Simulation summary

Within GFN1-xTB (tight binding), TiO2 (space group Pnma) (remark: doubtful: it relaxed to a cell whose proportions differ from the given one's by over 8%) is found to have a V/N of 15 Å³/atom. In experiments on TiO2 (P42/mnm), the volume is 10.41 Å³/atom (diffraction).